DFT results

formula; space group; system; theory; remark; result; experiment
MnGeP2; I-42d, No. 122; -; r2SCAN+D4; -; ΔHf -0.28 eV per atom; -
Nb2Cs3AsSe11; Cc, No. 9; on the r2SCAN+rVV10 structure; LAK; -; theoretical Eg 1.58 eV; -
rock-salt PbTe; -; -; vdW-DF-cx; -; mean atomic volume 33.8 Å^3/atom; volume 33.60 Å³/atom (diffraction)
corundum-type Nb2Mg4O9; -; -; RPBE; -; ΔHf -2.57 eV per atom; formation enthalpy -4424 kJ/mol (powder, DSC heat of reaction of MgO with Nb2O5)
YAG (Y3Al5O12); Ia-3d; -; optB86b-vdW; -; "longitudinal sound speed 8.41 km s⁻¹; transverse sound velocity 4.85 km s⁻¹; θ_Debye 722 K"; longitudinal speed of sound 8.56 km/s (garnet), transverse speed of sound 4.95 km/s, Debye temperature 741 K (garnet, single crystal, from elastic constants, from measured elastic constants, Brillouin scattering)
jalpaite (CuAg3S2); -; -; optB88-vdW; -; "unit-cell edge length a 8.591 angstrom; c lattice constant 12.100 angstrom"; a = 8.637, c = 11.769 Å (powder XRD)
delta-Ni3Nb; -; -; MS2; -; mean atomic volume 11.9 Å^3/atom; volume 12.44 Å³/atom (diffraction)
orpiment (As2S3); -; on the r2SCAN+rVV10 structure; HSE06; it relaxed far from the starting structure; theoretical minimum direct band gap 2.94 eV; As2S3 (phase not stated): smallest direct gap 2.9 eV (single crystal, 10 K, strong direct-transition edge, optical absorption)
cubic BN; -; -; BLYP; -; "G_iso 374 GPa; orientation-averaged Young's modulus 830 GPa; isotropic Poisson ratio ν 0.111; C11 769 GPa; C12 148 GPa; C13 148 GPa"; shear modulus 405 GPa (cubic, polycrystal, 298 K, binderless sintered, grain size 2-12 um), Young's modulus 850 GPa (cubic, ceramic, 298 K), Poisson's ratio 0.12 (cubic), C11 820 GPa (cubic, 298 K), C12 190 GPa (cubic (c-BN))
H4B2O4; P21/c, No. 14; -; HSEsol; -; ΔHf -1.46 eV per atom; H4B2O4 (phase not stated): formation enthalpy -1410 kJ/mol (single crystal, 298.15 K, solution reaction calorimetry)
CsSnI3; Pnma; -; BLYP; it relaxed far from the starting structure; mean atomic volume 52.9 Å^3/atom; volume 43.59 Å³/atom (300 K, diffraction)
Sn5Ba; P6/mmm, No. 191; -; optB86b-vdW; -; mean atomic volume 29.8 Å^3/atom; -